Measurements on CuCl (F-43m) find a shear modulus of 8.9 GPa and a Young's modulus of 24.8 GPa.
Q: What does RPBE give for wurtzite copper(I) chloride?
A: The modulus of rigidity (Hill average) is 10.66 GPa, the polycrystalline Young's modulus (Hill) is 29.23 GPa, the second-order elastic constant C11 is 50.95 GPa, the second-order elastic constant C12 is 31.41 GPa and the second-order elastic constant C13 is 28.19 GPa.

Task: estimate the PET-MAD-S 1.6 (machine-learned potential) result for SrIrCd₄ in Pmma, orthorhombic.
Answer: modulus of rigidity (Hill average) 18.94 GPa and polycrystalline Young's modulus (Hill) 50.58 GPa

Task: estimate the MACE-MPA-0 (machine-learned potential) result for Sc2BiRuO6 in R3.
Answer: modulus of rigidity (Hill average) 46.25 GPa, polycrystalline Young's modulus (Hill) 125.4 GPa, second-order elastic constant C11 209.2 GPa, second-order elastic constant C12 130.7 GPa, second-order elastic constant C13 110.8 GPa and second-order elastic constant C33 185.6 GPa

Q: What does PET-OMAD-S (machine-learned potential) give for Ga₄Al₄NP₇ in Cm, monoclinic?
A: The modulus of rigidity (Hill average) is 45.28 GPa, the polycrystalline Young's modulus (Hill) is 115.5 GPa, the ν_VRH is 0.276, the estimated Vickers hardness (empirical correlation) is 6.837 GPa, the polycrystalline longitudinal sound velocity is 6.573 km/s and the transverse wave speed cT in a polycrystalline solid is 3.659 km/s.

Q: What does MACE-MPA-0 (machine-learned potential) give for TlLiTi₄O₈ in F4̄3m, cubic?
A: The modulus of rigidity (Hill average) is 25.67 GPa, the polycrystalline Young's modulus (Hill) is 71.74 GPa, the second-order elastic constant C11 is 149.6 GPa, the second-order elastic constant C12 is 99.94 GPa and the second-order elastic constant C44 is 26.23 GPa.

Task: estimate the PET-OMAD-S (machine-learned potential) result for AuCu₃Sn₄ in P6̄m2, hexagonal.
Answer: modulus of rigidity (Hill average) 33.14 GPa, polycrystalline Young's modulus (Hill) 87.94 GPa, second-order elastic constant C11 117.7 GPa, second-order elastic constant C12 72.81 GPa, second-order elastic constant C13 57.79 GPa and second-order elastic constant C33 151.4 GPa

Q: What does PET-OMat-S (machine-learned potential) give for MoRu₂Al in Fm3̄m, cubic (on the lattice of MoCo2Al)?
A: The modulus of rigidity (Hill average) is 121.8 GPa, the polycrystalline Young's modulus (Hill) is 332.0 GPa, the second-order elastic constant C11 is 517.2 GPa, the second-order elastic constant C12 is 346.8 GPa, the second-order elastic constant C44 is 154.8 GPa and the ν_VRH is 0.363.

Experiment gives LiF (Fm-3m) a shear modulus of 45 GPa, a Young's modulus of 91 GPa, a C11 of 113.97 GPa (NaCl type, single crystal, 298 K, adiabatic), a C12 of 47.67 GPa (NaCl type, single crystal, 298 K, adiabatic) and a C44 of 63 GPa (rock-salt, single crystal, 293 K).
Q: What does PBE+D4 give for NaCl-type lithium fluoride?
A: The modulus of rigidity (Hill average) is 49.70 GPa, the polycrystalline Young's modulus (Hill) is 121.0 GPa, the second-order elastic constant C11 is 119.4 GPa, the second-order elastic constant C12 is 47.23 GPa and the second-order elastic constant C44 is 61.61 GPa.

In the lab, unstrained TiN (NaCl type, Fm-3m) shows a Young's modulus of 390 GPa. In the lab, unstrained TiN (cubic, Fm-3m) shows a shear modulus of 192 GPa and a Poisson's ratio of 0.19.
Q: What does PET-MAD-S 1.6 (machine-learned potential) give for titanium nitride in Fm3̄m, cubic (on the lattice of ZrN)?
A: The modulus of rigidity (Hill average) is 78.14 GPa, the polycrystalline Young's modulus (Hill) is 181.5 GPa, the second-order elastic constant C11 is 144.3 GPa, the second-order elastic constant C12 is 61.92 GPa, the second-order elastic constant C44 is 119.8 GPa and the ν_VRH is 0.162.

Task: estimate the MACE-MPA-0 (machine-learned potential) result for ordered Ta₀.₂₅Nb₀.₇₅C in Pmmm, orthorhombic.
Answer: modulus of rigidity (Hill average) 188.0 GPa, polycrystalline Young's modulus (Hill) 477.3 GPa, ν_VRH 0.270, polycrystalline longitudinal sound velocity 8.019 km/s, transverse wave speed cT in a polycrystalline solid 4.504 km/s and elastic Debye temperature θD 663.5 K

Task: estimate the GGA-PBEsol result for ZrGe₃O₈ in Cmmm, orthorhombic.
Answer: modulus of rigidity (Hill average) 114.4 GPa, polycrystalline Young's modulus (Hill) 292.4 GPa, ν_VRH 0.278, polycrystalline longitudinal sound velocity 7.944 km/s and transverse wave speed cT in a polycrystalline solid 4.409 km/s

Q: What does GGA-PBE give for ordered LuGa₀.₅Al₀.₅O₃ in R3, rhombohedral?
A: The modulus of rigidity (Hill average) is 76.93 GPa, the polycrystalline Young's modulus (Hill) is 195.9 GPa, the second-order elastic constant C11 is 314.8 GPa, the second-order elastic constant C12 is 150.0 GPa and the second-order elastic constant C13 is 72.44 GPa.

In experiments on InP (F-43m), the shear modulus is 33 GPa and the Young's modulus is 95 GPa (polycrystal).
Q: What does GGA-PBEsol give for wurtzite InP in P63mc?
A: The modulus of rigidity (Hill average) is 31.94 GPa, the polycrystalline Young's modulus (Hill) is 82.61 GPa, the second-order elastic constant C11 is 112.7 GPa, the second-order elastic constant C12 is 48.82 GPa and the second-order elastic constant C13 is 36.42 GPa.

Q: What does GGA-PBEsol give for sodium bismuth sulfide in R3̄m, rhombohedral (at 4.5 GPa)?
A: The modulus of rigidity (Hill average) is 33.25 GPa, the polycrystalline Young's modulus (Hill) is 85.08 GPa, the second-order elastic constant C11 is 119.9 GPa, the second-order elastic constant C12 is 40.78 GPa and the second-order elastic constant C13 is 46.64 GPa.

Q: What does PET-OMat-S (machine-learned potential) give for Ga₂AlAs₃ in Cm, monoclinic?
A: The modulus of rigidity (Hill average) is 39.48 GPa and the polycrystalline Young's modulus (Hill) is 97.66 GPa.

Q: What does PET-OMat-S+D3(BJ) (machine-learned potential) give for Zn₂GeP₂Br₂ in C2, monoclinic?
A: The modulus of rigidity (Hill average) is 18.03 GPa, the polycrystalline Young's modulus (Hill) is 44.81 GPa, the ν_VRH is 0.243, the polycrystalline longitudinal sound velocity is 3.529 km/s, the transverse wave speed cT in a polycrystalline solid is 2.056 km/s and the elastic Debye temperature θD is 236.6 K.

Q: What does PET-OMat-S (machine-learned potential) give for Pt₅InPb in P4/mmm, tetragonal?
A: The modulus of rigidity (Hill average) is 47.11 GPa, the polycrystalline Young's modulus (Hill) is 127.8 GPa, the second-order elastic constant C11 is 190.5 GPa, the second-order elastic constant C12 is 132.5 GPa, the second-order elastic constant C13 is 122.3 GPa and the second-order elastic constant C33 is 204.0 GPa.

Task: estimate the MACE-MPA-0 (machine-learned potential) result for ZrTaSi₂ in P4/mmm, tetragonal.
Answer: modulus of rigidity (Hill average) 75.10 GPa, polycrystalline Young's modulus (Hill) 188.9 GPa, second-order elastic constant C11 230.5 GPa, second-order elastic constant C12 148.5 GPa, second-order elastic constant C13 10.70 GPa and second-order elastic constant C33 368.2 GPa

Q: What does MACE-MPA-0 (machine-learned potential) give for HfZrTiS₆ in P3m1, trigonal?
A: The modulus of rigidity (Hill average) is 53.28 GPa, the polycrystalline Young's modulus (Hill) is 134.5 GPa, the second-order elastic constant C11 is 254.4 GPa, the second-order elastic constant C12 is 54.55 GPa, the second-order elastic constant C13 is 22.90 GPa and the second-order elastic constant C33 is 165.1 GPa.

Q: What does EAM (force field) give for Pd₃Au₅ in I4/mmm, tetragonal?
A: The modulus of rigidity (Hill average) is 35.57 GPa, the polycrystalline Young's modulus (Hill) is 99.96 GPa, the second-order elastic constant C11 is 236.1 GPa, the second-order elastic constant C12 is 129.8 GPa, the second-order elastic constant C13 is 162.4 GPa and the second-order elastic constant C33 is 198.9 GPa.

Q: What does rigid-ion Morse (force field) give for MgCoO₂ in P3m1, trigonal (remark: not the ground state)?
A: The modulus of rigidity (Hill average) is 31.41 GPa, the polycrystalline Young's modulus (Hill) is 86.52 GPa, the second-order elastic constant C11 is 170.6 GPa, the second-order elastic constant C12 is 111.3 GPa, the second-order elastic constant C13 is 98.68 GPa and the second-order elastic constant C33 is 124.0 GPa.

Task: estimate the PET-OMAD-S (machine-learned potential) result for ordered Sc₀.₅Ga₀.₅N in P4/mmm, tetragonal (on the lattice of ScAlN2).
Answer: modulus of rigidity (Hill average) 166.0 GPa, polycrystalline Young's modulus (Hill) 401.7 GPa, second-order elastic constant C11 492.9 GPa, second-order elastic constant C12 87.18 GPa, second-order elastic constant C13 125.7 GPa and second-order elastic constant C33 417.2 GPa

Q: What does MACE-MPA-0 (machine-learned potential) give for cadmium metastannate in R32, rhombohedral?
A: The modulus of rigidity (Hill average) is 47.27 GPa, the polycrystalline Young's modulus (Hill) is 127.3 GPa, the second-order elastic constant C11 is 225.0 GPa, the second-order elastic constant C12 is 132.7 GPa, the second-order elastic constant C13 is 90.05 GPa and the second-order elastic constant C33 is 186.4 GPa.

Task: estimate the SevenNet-0 (machine-learned potential) result for ordered Cd₀.₅Mg₀.₅WO₄ in P2, monoclinic.
Answer: modulus of rigidity (Hill average) 44.96 GPa, polycrystalline Young's modulus (Hill) 120.1 GPa, ν_VRH 0.336, polycrystalline longitudinal sound velocity 5.080 km/s, transverse wave speed cT in a polycrystalline solid 2.526 km/s and elastic Debye temperature θD 364.4 K

Task: estimate the SevenNet-l3i5 (machine-learned potential) result for FeCoNi₂B₄ in Pm, monoclinic.
Answer: modulus of rigidity (Hill average) 82.12 GPa and polycrystalline Young's modulus (Hill) 223.0 GPa

Q: What does PET-MAD-S 1.6 (machine-learned potential) give for GaAl₂N₃ in P3m1, trigonal?
A: The modulus of rigidity (Hill average) is 124.5 GPa, the polycrystalline Young's modulus (Hill) is 307.9 GPa, the second-order elastic constant C11 is 399.5 GPa, the second-order elastic constant C12 is 109.9 GPa, the second-order elastic constant C13 is 73.62 GPa and the second-order elastic constant C33 is 437.7 GPa.

Task: estimate the GFN1-xTB (tight binding) result for Ti₅SnC₆ in C2/m, monoclinic.
Answer: modulus of rigidity (Hill average) 169.5 GPa and polycrystalline Young's modulus (Hill) 422.0 GPa

When ZnTe (F-43m) is measured, the shear modulus is 23.5 GPa, the Young's modulus is 61.1 GPa, the C11 is 71.3 GPa (cubic), the C12 is 40.7 GPa (cubic), the C44 is 31.2 GPa (300 K) and the Poisson's ratio is 0.3 (isotropic average of measured elastic constants).
Task: estimate the PET-OMat-S (machine-learned potential) result for zinc-blende ZnTe.
Answer: modulus of rigidity (Hill average) 18.65 GPa, polycrystalline Young's modulus (Hill) 48.59 GPa, second-order elastic constant C11 55.90 GPa, second-order elastic constant C12 33.50 GPa, second-order elastic constant C44 26.26 GPa and ν_VRH 0.302

Q: What does GGA-PBEsol give for ordered AlP₀.₅Sb₀.₅ in P4̄m2, tetragonal?
A: The modulus of rigidity (Hill average) is 35.61 GPa, the polycrystalline Young's modulus (Hill) is 90.82 GPa, the second-order elastic constant C11 is 122.8 GPa, the second-order elastic constant C12 is 28.94 GPa and the second-order elastic constant C13 is 50.64 GPa.

Task: estimate the MACE-MPA-0 (machine-learned potential) result for Li2TaSbO6 in R3.
Answer: modulus of rigidity (Hill average) 92.89 GPa, polycrystalline Young's modulus (Hill) 222.7 GPa, second-order elastic constant C11 227.4 GPa, second-order elastic constant C12 39.40 GPa, second-order elastic constant C13 83.07 GPa and second-order elastic constant C33 253.6 GPa

Q: What does r²SCAN give for Sc3GaN4 in P4/mmm (on the lattice of Sc3InN4)?
A: The modulus of rigidity (Hill average) is 127.4 GPa, the polycrystalline Young's modulus (Hill) is 301.7 GPa, the second-order elastic constant C11 is 370.1 GPa, the second-order elastic constant C12 is 15.44 GPa and the second-order elastic constant C13 is 104.3 GPa.

Task: estimate the GGA-PBEsol result for ordered Ga₀.₅In₀.₅Sb in P3m1, trigonal.
Answer: modulus of rigidity (Hill average) 23.90 GPa, polycrystalline Young's modulus (Hill) 61.09 GPa, second-order elastic constant C11 79.34 GPa, second-order elastic constant C12 31.44 GPa, second-order elastic constant C13 23.53 GPa and second-order elastic constant C33 97.28 GPa